DFT results

Q: What does DFT (r2SCAN) give for LiCoIrSi (space group P3m1) (3 + 3 superlattice)?
A: The average volume per atom is 11.1 A^3/atom.

Task: estimate the DFT (PBEsol) result for tetragonal Bi2PbMg (space group P4/mmm).
Answer: average volume per atom 28.3 A^3/atom

Q: What does DFT (PBEsol) give for cubic InCdZr6 (space group Pm-3) (1/1 superlattice)?
A: The average volume per atom is 21.4 A^3/atom.

Task: estimate the WC result for tetragonal ordered Si0.5Ge0.5S2 (space group I-4) (1/1 superlattice).
Answer: average volume per atom 22.5 A^3/atom

Q: What does DFT (r2SCAN) give for tetragonal ZnRuY2C (space group P4/mmm)?
A: The average volume per atom is 19.0 A^3/atom.

Q: What does DFT (PBEsol) give for monoclinic CuCoWTi (space group Pm)?
A: The average volume per atom is 13.2 A^3/atom.

Q: What does DFT (r2SCAN) give for tetragonal In3Zr (space group I4/mmm)?
A: The average volume per atom is 22.3 A^3/atom.

Task: estimate the DFT (PBEsol) result for KCl.
Answer: average volume per atom 30.4 A^3/atom
Measurements on it find a volume of 31.08 Å³/atom (298 K, diffraction).

Task: estimate the PET-OMat-S (machine-learned potential) result for monoclinic RhNiCs2S4 (space group P2/c) (2/2 superlattice).
Answer: average volume per atom 22.5 A^3/atom

Q: What does DFT-LDA give for BaPdRuGe2 (space group I-4m2)?
A: The average volume per atom is 20.2 A^3/atom.

Task: estimate the DFT (PBEsol) result for Sc2SbS (space group R-3m).
Answer: average volume per atom 20.4 A^3/atom

Q: What does DFT (r2SCAN) give for AlSe (space group Fm-3m)?
A: The average volume per atom is 20.1 A^3/atom.